DFT results

PET-MAD-S 1.6 (machine-learned potential) gives bismuth oxysulfide (Bi2O2S) [I4/mmm, No. 139] (remark: without LO-TO splitting) a highest Γ-point phonon frequency of 453 cm^-1.
DFT (PBEsol) predicts that AgLuS2 [I41/amd, No. 141] (-0.8% biaxial strain in the (100) plane) has an effective mass of electrons of 0.25 m_0.
DFT (PBE) gives ordered Si0.5Ge0.5 [C2/m, No. 12] a unit-cell parameter a of 13.16 Å, a b-axis length of 3.970 Å, a length of lattice vector c of 11.22 Å, a theoretical density of 3.785 g cm⁻³, an average nearest-neighbour interatomic distance of 2.401 Å and a β angle of the conventional unit cell of 115.2 °.
vdW-DF-cx gives wurtzite cadmium sulphide [P63mc, No. 186] a theoretical direct band gap of 1.247 eV. When CdS (P63mc) is measured, the band gap is 2.42 eV.
PET-OMat-S (machine-learned potential) gives ordered Y3Sc0.5In0.5N4 [C2/m, No. 12] an E_f of -1.54 eV atom⁻¹.
DFT (PBE) gives HfGeO4 [P-4m2] a volume per atom of 10.9 Å³/atom. When HfGeO4 (I41/a) is measured, the volume is 10.34 Å³/atom (diffraction).
Tersoff (force field) predicts that ordered Ge0.75Si0.25 [P-4m2, No. 115] (-1.5% uniaxial strain along [100]) has an E_strain of 2.237 meV per atom and a uniaxial stress (tension positive) of -2.164 GPa.
vdW-DF gives FMoP [P-6m2, No. 187] (remark: doubtful) a highest spin magnetic moment among all atomic sites of 0.461 μ_B.
DFT (PBE) gives ordered Ga0.5Al0.5P0.5Sb0.5 [R3m, No. 160] a minimum optical phonon frequency ω_min at the Γ point (imaginary modes negative) of 70.31 cm^-1.
rSCAN gives AuBiSSe [R3m, No. 160] (at 3 GPa) a theoretical direct band gap of 1.887 eV.
DFT (PBEsol) gives C2Nb2Sr [P2/m, No. 10] an E_f of 0.10 eV atom⁻¹.
DFT-LDA gives InLiO [P4/mmm, No. 123] a volume per atom of 12.8 Å³/atom.
DFT (PBEsol) gives GaN2Y [Cm, No. 8] (on the lattice of InGaN2) (remark: doubtful) a m_h* (harmonic average over directions) of 3.089 m_0.
DFT-LDA gives an atomically thin sheet of bismuth(III) sulfide (Bi2S3) (-2% biaxial strain in its plane) a theoretical direct band gap of 1.440 eV.
r2SCAN meta-GGA predicts that ordered Si0.875Ge0.125 [P-43m, No. 215] has a Voigt–Reuss–Hill shear modulus of 67.90 GPa, a VRH-averaged elastic modulus E of 164.3 GPa, a C11 of 163.7 GPa, a C12 of 59.62 GPa and a C44 of 81.13 GPa.
MACE-MPA-0 (machine-learned potential) predicts that ordered Mg0.2Zn0.8S0.8Se0.2 [R3m, No. 160] (+0.75% biaxial strain in the (10-10) plane) has a volume per atom of 21.7 Å³/atom.
DFT (PBEsol) predicts that eta-Cu2In (remark: doubtful: it includes the strain energy of another functional's geometry) has an E_f of 0.06 eV atom⁻¹. In experiments on it, the formation enthalpy is -24 kJ/mol (η).
HSE06@PBE gives an atomically thin sheet of antimony sulfide (Sb2S3) (+1.6% uniaxial strain along a shortest lattice vector) an EA of 5.09 eV.
optB88-vdW gives zinc tin nitride (ZnSnN2) [P-6m2, No. 187] a volume per atom of 15.6 Å³/atom.
HSE06@PBE gives ordered Sn0.2Si0.8C [P3m1, No. 156] (+2.25% shear strain between [1-100] and [11-20]) a theoretical direct band gap of 3.309 eV.
PET-OMAD-S+D3(BJ) (machine-learned potential) gives CsPt2Se3 [R-3m] (+1% biaxial strain in the (0001) plane) an E_strain of 1.231 meV per atom and an avg. in-plane stress (+ = tension) of 0.742 GPa.
PET-MAD-S 1.6 (machine-learned potential) predicts that TaNbSb2O10 [Pm] has a volume per atom of 13.7 Å³/atom.
DFT (PBEsol) predicts that FeNi [Pm-3m, No. 221] has an electronic DOS in a window of about ±0.2 eV centered on the Fermi energy of 1.598 states/eV per atom, a Fermi velocity averaged over the Fermi surface of 2.603 10⁵ m/s, a spin polarization P close to the Fermi level of -79.15 % and a highest spin magnetic moment among all atomic sites of 2.727 μ_B. Experiment gives Fe0.5Ni0.5 (alloy, Fm-3m) an ordered moment of 2.54 μB (single crystal, for Fe, 300 K, disordered, neutron scattering).
DFT (PBE) gives AlV [P4/mmm, No. 123] a volume per atom of 14.3 Å³/atom.